Calculations on a Ti-for-Nb substitution (TiNb) in lithium niobium bismuth oxide Li₂NbBiO₆ (R3) (1/4 substitution) with PBE yield a largest local magnetic moment (spin contribution) of 0.136 μ_B.
With WC, we obtain for the (100) facet of magnesium iron fluoride MgFeF₄ (Cmmm) (10.0 Å thick film) a largest local magnetic moment (spin contribution) of 3.615 μ_B.
With PBE, we obtain for a vanadium-for-Hf substitution in Zr₂HfSiO₈ (Cmmm) (1/4 substitution) (remark: doubtful) a largest local magnetic moment (spin contribution) of 0.794 μ_B.
Calculations on double perovskite Ba₂CoWO₆ with r2SCAN+rVV10 yield a largest local magnetic moment (spin contribution) of 2.704 μ_B. In the lab, it shows an ordered moment of 2 μB (cubic double perovskite, rock-salt ordered, powder, for Co, 2 K, neutron diffraction).
With PBEsol, we obtain for L12 Pt3Fe (Pm-3m) a largest local magnetic moment (spin contribution) of 3.261 μ_B. In experiments on it, the ordered moment is 3.3 μB (Cu3Au type, for Fe, atomically ordered, neutron diffraction).
With vdW-DF2, we obtain for copper chromium disulfide (R3m) a largest local magnetic moment (spin contribution) of 2.961 μ_B. Measurements on it find an ordered moment of 2.37 μB (for Cr, by neutron diffraction).
Calculations on monoclinic Li₂MnO₃ with PBEsol+U yield a largest local magnetic moment (spin contribution) of 2.924 μ_B. Measurements on it find an ordered moment of 2.29 μB (for Mn, roughly, at 10 K, by neutron diffraction, on a single crystal).
With PBE, we obtain for an In-for-Pb substitution (InPb) in PZT 50/50 (Pmm2) (1/6 substitution) (remark: doubtful) a largest local magnetic moment (spin contribution) of 0.154 μ_B.
Calculations on the potassium lithium manganese oxide KLiMnO₂ (C2/m) with r2SCAN yield a largest local magnetic moment (spin contribution) of 4.328 μ_B.
With PBEsol, we obtain for the (010) surface of MgCoF4 (Cmmm) (9.9 Å film) a largest local magnetic moment (spin contribution) of 2.640 μ_B.
With PBEsol, we obtain for a Sb-for-Cu substitution (SbCu) in GeCu₂O₄ (Fddd) (1/8 substitution) a largest local magnetic moment (spin contribution) of 0.531 μ_B.
With PBEsol, we obtain for a neutral Al vacancy (next to 1 N and 3 O) in Al3NO3 (R-3m) (28-atom cell) (remark: doubtful) a largest local magnetic moment (spin contribution) of 0.726 μ_B.
Calculations on an ultrathin sheet of manganese nickel chloride MnNiCl₄ with r2SCAN+rVV10 yield a largest local magnetic moment (spin contribution) of 4.397 μ_B.
Calculations on barium monoferrite (BaFe₂S₄) with PBEsol+U yield a largest local magnetic moment (spin contribution) of 3.474 μ_B.
With LDA, we obtain for the (100) facet of LMP (I4̄) (12.1 Å thick film) a largest local magnetic moment (spin contribution) of 4.560 μ_B.
With r2SCAN, we obtain for the (100) facet of orthorhombic perovskite calcium manganate (5.4 Å thick film) (remark: not the ground state) a largest local magnetic moment (spin contribution) of 2.764 μ_B.
Calculations on orthorhombic chromium orthovanadate (Cmcm) with WC yield a largest local magnetic moment (spin contribution) of 2.595 μ_B. As measured, it has an ordered moment of 2.1 μB (powder, for Cr, 4.2 K, low-resolution neutron diffraction).
Calculations on Na4Ni2AlGaF14 (C2/m) with HSE06 (remark: not the ground state) yield a largest local magnetic moment (spin contribution) of 1.756 μ_B.
Calculations on the (111) surface of CuNi3 (Pm-3m) (10.1 Å film) with PBE yield a largest local magnetic moment (spin contribution) of 0.566 μ_B.
With RPBE, we obtain for the (100) facet of iron aluminum fluoride FeAlF₅ (Immm) (7.2 Å thick film) a largest local magnetic moment (spin contribution) of 3.552 μ_B.
With r2SCAN, we obtain for the cesium manganese sulfide Cs₂MnS₂ (Ibam) a largest local magnetic moment (spin contribution) of 4.278 μ_B.
Calculations on a sheet of MnBi2Te4 (R-3m) (2 layers) with PBE+D3(BJ) (remark: not the ground state) yield a largest local magnetic moment (spin contribution) of 4.250 μ_B.
Calculations on an O-for-F substitution (OF) in cadmium(II) fluoride (I4/mmm) (doped with 6.25% oxygen and biaxially strained by -1.2% in the (001) plane) with PBEsol (remark: doubtful) yield a largest local magnetic moment (spin contribution) of 0.666 μ_B.
With optB86b-vdW+U, we obtain for MnBi₂Se₂Te₂ (P1) a largest local magnetic moment (spin contribution) of 4.482 μ_B.